Computed values

With SevenNet-l3i5 (machine-learned potential), we obtain for aluminum antimonide (No. 216) an average volume per atom of 30.3 Å³/atom. In experiments on it, the volume is 28.86 Å³/atom (diffraction).

Calculations on S substituting for Br in LiBr (I4/mmm) (under +2% of biaxial strain in the (001) plane, 1 in 16) with MACE-MPA-0 (machine-learned potential) yield a ΔE_sub of 2.09 eV.

With PBE, we obtain for the (11-20) surface plane of ordered In0.6Ga0.4P0.8As0.2 (No. 160) (thickness t = 4.1 Å) a CBM depth below vacuum of 3.65 eV.

With PBEsol, we obtain for I substituting for Br (IBr) in matlockite-type PbFBr (substitution level 1/8) a cell parameter a of 4.148 Å, a lattice parameter c of 7.707 Å, a mean dopant–neighbour distance over the 13 closest atoms of 3.484 Å and a relative variation of the volume per atom of 2.345 %.

With PBEsol, we obtain for a (001) film of HfZrO4 (about 8 Å thick ({101} on the underlying tetragonal axes), with S for the outermost O) a calculated E_gap of 2.01 eV.

Calculations on RbNaHI (No. 99) with HSE06@PBE yield a calculated minimum direct band gap of 4.602 eV.

With PBE, we obtain for a thin film exposing the (001) face of lanthanum monoselenide (approx. thickness 9 Å, Sc instead of the outermost La) an electronic DOS in a window of about ±0.2 eV centered on the Fermi energy of 0.669 states/eV per atom.

Calculations on As substituting for Se (AsSe) in ordered WS1.5Se0.5 (No. 164) (substitution level 1/6) with PBE+D3(BJ) yield a ΔE_sub of 1.48 eV.

With PBE, we obtain for HfNiSi2 (No. 31) an electronic DOS in a window of about ±0.4 eV centered on the Fermi energy of 0.308 states/eV per atom.

With revPBE, we obtain for Ga substituting for Si (GaSi) in ordered Sn0.1Si0.4Ge0.5 (No. 82) (substitution level 1/12) (remark: doubtful: it includes the strain energy of another functional's geometry) a ΔE_sub of 0.24 eV.

Calculations on Sb substituting for Zn (site 2 of 2) in CdHgZn2S4 (P3m1) (1 in 8) with PBEsol yield a ΔE_sub of 2.99 eV.

With PBE, we obtain for a neutral vacancy on the Hf sublattice (VHf) (4-fold site) in ordered HfSn0.5Si0.5O4 (No. 119) (supercell of 48 atoms) a cell spin magnetic moment of 4 Bohr magnetons and a largest single-site spin moment (m_max) of 0.348 Bohr magnetons.

Calculations on Si3GeC2 (P21) with PBEsol yield an electronic DOS in a window of about ±0.4 eV centered on the Fermi energy of 0.186 states/eV per atom.

With PBE+D3(BJ), we obtain for a sheet of PdTa2S5Se (Cm) (1 layer) (remark: doubtful: the k-mesh, or the interpolation on it, may be too coarse) an electronic DOS in a window of about ±0.2 eV centered on the Fermi energy of 0.145 states/eV per atom.

With PET-OMat-S (machine-learned potential), we obtain for the (001) surface plane of NiCdSb4 (No. 14) (thickness t = 6.6 Å) a surface formation energy of 0.29 J/m2.

Calculations on Nb substituting for Ti (NbTi) in ordered Zr0.5Ti0.5O2 (No. 12) (substitution level 1/6) with PBEsol yield a ΔE_sub of 1.95 eV.